Simulation summary

delafossite AlCuO2 (R-3m), -3% (11-20) biaxial strain, out-of-plane dimension fixed | PBEsol | theoretical minimum vertical band gap: 2.483 eV
rhombohedral Hg2Cd3Se5 (R3m), (10-10) plane strained biaxially by -0.5% | Stillinger-Weber (force field) | volume per atom: 27.7 A^3/atom
Cu2SiS3 (Imm2) | LDA (remark: doubtful: it includes the strain energy of another functional's geometry) | heat of formation: -0.56 eV per atom
trigonal V2TaS5Se (P3m1) | HSE06+D3(BJ) (remark: doubtful) | volume per atom: 17.3 A^3/atom
TiNbSe4 (P2/m) | LDA | density of states within about 0.2 eV of the Fermi energy: 0.527 states/eV per atom
orthorhombic TiHfO4 (Pmc21) | SCAN0 | theoretical band-gap energy: 5.44 eV; vs measured: TiHfO4 (orthorhombic, Pbcn): optical gap 3.42 eV (film, as deposited, indirect allowed transition, XPS Hf:Ti 0.48:0.52, optical absorption)
white tin (Sn), uniaxial strain ε = -2.4% along [100] | HSE06 | volume per atom: 27.1 A^3/atom; vs measured: unstrained Sn (I41/amd): volume 27.06 Å³/atom (298 K, diffraction)
orthorhombic MoHf2N3 (Immm) | PET-OMAD-S (machine-learned potential) | heat of formation: -1.41 eV per atom